Q: What does WC give for chalcopyrite AlCuS2 (-1% (001) biaxial strain)?
A: The calculated VBM–CBM gap is 2.07 eV.
In experiments on unstrained AlCuS2 (I-42d), the band gap is 3.5 eV (optical absorption and thermoreflectance).

Q: What does GW (G₀W₀@PBE) give for ordered Ga0.5In0.5P0.75As0.25 in Cmm2, #35 (P1 ordering)?
A: The calculated VBM–CBM gap is 1.29 eV.

Q: What does r2SCAN+rVV10 give for Sn3W2Se10 in C2/m, #12?
A: The calculated VBM–CBM gap is 0.00 eV.

Q: What does HISS give for Os4MnV5 in P4/mmm, #123 (constrained to the V5MnFe4 lattice)?
A: The calculated VBM–CBM gap is 0.00 eV.

Q: What does rev-vdW-DF2 give for MoS2 in Pa-3, #205 (2 GPa)?
A: The calculated VBM–CBM gap is 0.00 eV.

Q: What does HSE06 hybrid DFT give for Sn3Pt2IrRu3Ti3 in Imm2, #44 (uniaxial strain ∥ [100]: +2.25%)?
A: The calculated VBM–CBM gap is 0.00 eV.

Task: estimate the HSEsol+SOC result for CaBr2 in Pnma, #62.
Answer: calculated VBM–CBM gap 5.76 eV

Q: What does GW (G₀W₀@PBE) give for cubic Na3SbSe4 (1.5 GPa)?
A: The calculated VBM–CBM gap is 1.91 eV.

Q: What does HSE12 give for BiOsCa2O6 in R-3, #148?
A: The calculated VBM–CBM gap is 2.10 eV.

Q: What does GGA-PBEsol give for Ta6W in C2/m (+1.5% biaxial strain in the (010) plane)?
A: The calculated VBM–CBM gap is 0.00 eV.

Q: What does GGA-PBEsol give for Cu2GeS3 in Imm2, #44 (+1.5% (100) biaxial strain)?
A: The calculated VBM–CBM gap is 0.00 eV.
When unstrained Cu2GeS3 (Cc) is measured, the band gap is 1.59 eV (exciton photoluminescence).

Q: What does HSE06 hybrid DFT give for GeSiC in I-4m2 (-1.5% biaxial strain in the (001) plane)?
A: The calculated VBM–CBM gap is 0.00 eV.

Task: estimate the mTASK result for SrPdBr6 in R-3 (-1% uniaxial strain along [1-100]).
Answer: calculated VBM–CBM gap 1.48 eV

Task: estimate the DD-RSH-CAM result for KCsSF6 in P312, #149.
Answer: calculated VBM–CBM gap 8.44 eV

Q: What does HSE06 hybrid DFT give for AgCuBr6 in R-3?
A: The calculated VBM–CBM gap is 0.00 eV.

Q: What does WC give for SnCdAg2S2Se2 in Ama2, #40?
A: The calculated VBM–CBM gap is 0.00 eV.

Task: estimate the GGA-PBEsol result for SnHfO4 in P-4m2, #115 (12 GPa).
Answer: calculated VBM–CBM gap 2.08 eV

Q: What does HSE06 hybrid DFT give for ZnV4C2As in P-6m2, #187 (uniaxial strain ∥ [11-20]: +1.5%, transverse dimensions constant)?
A: The calculated VBM–CBM gap is 0.00 eV.

Q: What does HSE06 hybrid DFT give for Fe3CaO4 in Pm-3m, #221 (120° spin structure) (remark: doubtful)?
A: The calculated VBM–CBM gap is 2.40 eV.

Task: estimate the HSE06 hybrid DFT result for Sn2Mn in I4/mmm, #139 (remark: not the ground state; doubtful: it relaxed to a cell whose proportions differ from the given one's by over 8%).
Answer: calculated VBM–CBM gap 0.00 eV

Task: estimate the GGA-PBEsol result for Ni4Nb in I4/m, #87.
Answer: calculated VBM–CBM gap 0.00 eV

Task: estimate the GGA-PBEsol result for Co3MnTe2Se2 in Cmm2, #35.
Answer: calculated VBM–CBM gap 0.00 eV

Task: estimate the GGA-PBEsol result for LuSbO4 in I41/amd, #141 (constrained to the LuVO4 lattice) (remark: doubtful: two programs disagree under PBEsol).
Answer: calculated VBM–CBM gap 2.40 eV

Task: estimate the PBEsol0 result for LiZnSeH in R-3m.
Answer: calculated VBM–CBM gap 3.77 eV

Task: estimate the vdW-DF2 result for ordered Ba0.5Ca0.5LiBi2 in Imma, #74.
Answer: calculated VBM–CBM gap 0.00 eV

Task: estimate the GGA-PBEsol result for Sc4Pt2PdNi in R-3m (at 12 GPa).
Answer: calculated VBM–CBM gap 0.00 eV

Q: What does GGA-PBEsol give for MnK3Cl5 in I4/mcm, #140 ((101)-layered antiferromagnetic order)?
A: The calculated VBM–CBM gap is 2.72 eV.

Q: What does HSEsol give for Hf2ZrCr3N6 in P-62m?
A: The calculated VBM–CBM gap is 0.00 eV.

Q: What does N12 give for In3Ru in P42/mnm, #136?
A: The calculated VBM–CBM gap is 0.25 eV.

Task: estimate the DFT-LDA result for Sn2CuPd9 in P4/mmm, #123.
Answer: calculated VBM–CBM gap 0.00 eV

Task: estimate the GGA-PBEsol result for YNbS4 in C2/c (remark: doubtful: the gap is so narrow that the bands may be crossed or inverted).
Answer: calculated VBM–CBM gap 0.11 eV

Task: estimate the GFN1-xTB (tight binding) result for W3TaSe8 in P-6m2, #187 (+1.6% (0001) biaxial strain).
Answer: calculated VBM–CBM gap 0.00 eV